Computed values

Mg₂CdHg₃Te₆ [#5]
functional: r2SCAN
cell volume per atom: 34.9 Å3/atom

La₂AlPt₃ [#166]
functional: PET-OMat-S (machine-learned potential)
cell volume per atom: 20.3 Å3/atom

Al2AsBi [P3m1]
functional: MACE-MPA-0 (machine-learned potential)
cell volume per atom: 27.9 Å3/atom

Sr4InBi [P4mm]
functional: PBE
cell volume per atom: 41.4 Å3/atom

zinc-blende AlP [F-43m]
functional: r2SCAN
cell volume per atom: 20.5 Å3/atom

Si₂GeC [#8]
functional: PET-OMAD-S (machine-learned potential)
cell volume per atom: 15.0 Å3/atom

Pt2Mo-type VNi2 [Immm]
functional: MACE-MPA-0 (machine-learned potential)
cell volume per atom: 11.6 Å3/atom
measured: volume 11.57 Å³/atom (diffraction)

BaLaFe2O6 [Fm-3m]
functional: LDA
cell volume per atom: 11.0 Å3/atom

In (indium metal) [#139]
functional: r2SCAN
cell volume per atom: 26.5 Å3/atom
measured: volume 26.14 Å³/atom (diffraction)

Ba₂ZrHfO₆ [#123]
functional: PBE
cell volume per atom: 15.0 Å3/atom

Fe₃NiB₂ [#42]
functional: MACE-MPA-0 (machine-learned potential)
cell volume per atom: 9.0 Å3/atom

Sn3CSi12 [P3m1]
functional: GFN1-xTB (tight binding)
cell volume per atom: 21.3 Å3/atom

Al6As4SbP [C222]
functional: PET-MAD-S 1.6+D3(BJ) (machine-learned potential)
cell volume per atom: 23.2 Å3/atom

BaSrZr₂O₆ [#123]
functional: r2SCAN
cell volume per atom: 14.6 Å3/atom

ZnCd₄S₄Te [#119]
functional: Stillinger-Weber (force field)
cell volume per atom: 25.3 Å3/atom

Ga₃AlIn₂N₆ [#157]
functional: PBEsol+D3
cell volume per atom: 12.5 Å3/atom